Q: What does SOGGA give for LaScS2 in R-3m?
A: The ρλ perpendicular to the c-axis is 13.74 10⁻¹⁶ Ω m² and the ρ × λ parallel to the c axis is 11.50 10⁻¹⁶ Ω m².

Task: estimate the MACE-MPA-0 (machine-learned potential) result for AgScZr2 in P4mm (remark: without LO-TO splitting).
Answer: highest optical phonon frequency at Γ 164 1/cm

Q: What does GGA-PBEsol give for Rb2BeO2 in I4/mmm?
A: The mean atomic volume is 20.5 Å³/atom.

Q: What does r²SCAN give for CsBiSTe in R3m?
A: The lowest ω_opt(Γ) (< 0 if imaginary) is 38.05 1/cm, the ε_∞ (isotropic average) is 8.531 and the long-wavelength refractive index n_∞ averaged over polarisation directions is 2.921.

Task: estimate the HSE result for Ag3Rh in P6_3/mmc (remark: doubtful: it includes the strain energy of another functional's geometry).
Answer: enthalpy of formation 0.23 eV per atom

Task: estimate the r²SCAN result for GaAlN2 in R3m (ε_biax = +2% in the (10-10) plane).
Answer: a 3.124 Å, c lattice constant 31.35 Å, D_calc 4.620 g cm⁻³, mean NN distance 1.923 Å, minimum distance from N to its nearest neighbors 1.911 Å and longest center-to-vertex distance in the N coordination polyhedron 1.988 Å

Task: estimate the r²SCAN+rVV10+SOC result for RuCu2Al3 in P4/mmm.
Answer: mean atomic volume 13.0 Å³/atom

Q: What does TPSSh give for Sc5YN6 in Pmmm?
A: The calculated E_gap is 0.57 eV.

Task: estimate the r²SCAN result for nickel disilicide in I4/mcm.
Answer: mean atomic volume 12.2 Å³/atom
When NiSi2 (Fm-3m) is measured, the volume is 13.17 Å³/atom (diffraction).

Task: estimate the GGA-PBEsol result for MgCdHg2Te4 in Cm.
Answer: compression modulus 40 GPa

Q: What does r²SCAN give for SnGe3 in Cmcm?
A: The mean atomic volume is 25.8 Å³/atom.

Q: What does r²SCAN give for PdCoO2 delafossite (remark: without LO-TO splitting)?
A: The highest optical phonon frequency at Γ is 714 1/cm.
Experiment gives it a highest zone-centre phonon of 730 cm⁻¹ (delafossite, single crystal).